Simulation summary

When cristobalite-type BPO4 [I-4] is calculated with mBJ (remark: doubtful), the hole eff. mass (directional harmonic avg.) is 4.978 m_0. When InAlP₂ [P4̄m2] is calculated with PBEsol0 (remark: doubtful: the step to a band edge, which was taken from another method's bands, may not hold here), the calculated E_g^dir is 3.175 eV. In the lab, In0.5Al0.5P (zincblende random alloy, F-43m) shows a smallest direct gap of 2.6 eV (film, low-temperature optical absorption). We ran DFT (PBEsol) on Sr2HfPbO6 [I4/m] (remark: doubtful) and found that its hole eff. mass (directional harmonic avg.) is 1.490 m_0. We ran DFT (PBEsol) on matlockite (PbFCl) (external pressure of 6 GPa) and found that its volume per atom is 18.2 A^3/atom. When PbFCl (P4/nmm) at ambient pressure is measured, the volume is 20.32 Å³/atom (diffraction). We ran PBE+D3(BJ) on W₃S₅Se [Cm] (ε_biax = +3% in the (001) plane) (remark: doubtful) and found that its mean high-frequency relative permittivity is 12.63 and its isotropically averaged refractive index n(λ → ∞) is 3.554. We ran MACE-MPA-0 (machine-learned potential) on VNbO₄ [I4̄m2] (under biaxial strain of +1% in the (100) plane, other dimensions fixed) and found that its energy relative to the unstrained structure is 2.480 meV atom⁻¹ and its mean biaxial stress (tension positive) is 3.013 GPa. We ran DFT (PBEsol) on TaW [Cmmm] (under biaxial strain of -3.6% in the (100) plane, other dimensions fixed) and found that its lowest optical phonon frequency at Γ (imaginary shown as negative) is 154.8 cm^-1. We ran DFT (PBE) on RuFe₅Pt₂ [Cmmm] (strained +1.5% in shear between [100] and [010]) and found that its mean nearest-neighbour (NN) spacing is 2.623 Å, its minimum distance from Pt to its nearest neighbors is 2.620 Å and its maximum first-shell Pt–neighbour separation r_max is 2.697 Å. When Hf₂TiO₆ [P3̄m1] is calculated with DFT (PBEsol), the volume per atom is 10.2 A^3/atom. When PbZrO3 [Amm2] (+2% biaxial strain in the (001) plane) is calculated with GLLB-SC, the hole eff. mass (directional harmonic avg.) is 0.754 m_0. When Li₄TiO₄ [Cmcm] (strained +4.5% in shear between [001] and [010]) is calculated with SevenNet-0 (machine-learned potential), the energy relative to the unstrained structure is 2.607 meV atom⁻¹ and the shear stress τ is 1.800 GPa. When Pt₂Ni₂GeSi₃ [P4mm] (ε_biax = -1% in the (001) plane) is calculated with r2SCAN meta-GGA, the calculated E_gap is 0.00 eV.